First-principles data

compound  space group  theory  spin contribution to the Ir magnetic moment [μB]  experiment
ZrIr  Pm-3m  HSEsol  0.33  -
Na2IrO3 (sodium iridate)  C2/m  RPBE  0.46  ordered moment 0.22 μB (single crystal, for Ir, single-crystal neutron diffraction)